PBE+D3(BJ) run on epsilon-InSe in P-6m2 finished: lattice constant a = 4.038 Å, unit cell dimension c = 16.61 Å, mass density = 5.487 g/cm^3, average nearest-neighbour interatomic distance = 2.662 Å [experiment: a = 4.005, c = 16.64 Å (X-ray diffraction); InSe (phase not stated): density 5.55 g/cm³]